According to DFT (PBE), hexagonal Sr3SSe2 in P-6m2 has a direction-averaged hole mass m_h (harmonic mean) of 0.887 m0, an arithmetic mean of the Voigt and Reuss shear moduli of 25.74 GPa, a Young's modulus E in the Hill approximation of 64.31 GPa, an elastic modulus C11 of 73.98 GPa and an elastic modulus C12 of 27.27 GPa. According to B3LYP, trigonal GaAlN2 in P3m1 (+3% (0001) biaxial strain, out-of-plane dimension fixed) has a theoretical minimum direct energy gap of 4.123 eV. According to PBEsol+U, HfVO4 in Cm (remark: doubtful) has a direction-averaged hole mass m_h (harmonic mean) of 6.830 m0. According to PBE+D3, hexagonal TlGaSeTe in P-6m2 has a V/N of 31.6 Å^3/atom. According to r2SCAN+D3(BJ), HfZrTa2Te8 in P2/m (+1.2% uniaxial strain along [010]) has a longest Hf bond length in the first coordination shell of 2.860 Å and a mean ε_trans of -0.266 %. At the PBE+D3(BJ) level, MoVS2Se2 in P3m1 (-1.5% biaxial strain in the (0001) plane) shows a net magnetic moment μ of 0.13 μB per atom. At the DFT (PBE) level, PbZrO3 in Amm2 (-1.6% uniaxial strain along [100]) shows a V/N of 14.8 Å^3/atom. In experiments on unstrained PbZrO3 (Amm2), the volume is 14.36 Å³/atom (diffraction). At the HSE06@PBE level, tetragonal SnWO5 in I4mm shows a theoretical minimum direct energy gap of 4.252 eV. According to DFT (PBE), monoclinic SnWSe4 in P2/m has a mean density of states in a window of roughly ±0.2 eV centred on E_F of 0.384 states/eV per atom. At the DFT (PBEsol) level, tetragonal Ba2ZrTe4 in I4/mmm (ε_biax = -2.4% in the (001) plane) shows a V/N of 36.2 Å^3/atom. According to DFT (PBEsol), tetragonal Ba2TiSnO6 in P4/mmm (at 2.5 gigapascals) has a V/N of 13.1 Å^3/atom. At the DFT (PBEsol) level, orthorhombic InGaNSb in Pmc2_1 (+1% uniaxial strain parallel to [001]) shows a V/N of 21.1 Å^3/atom.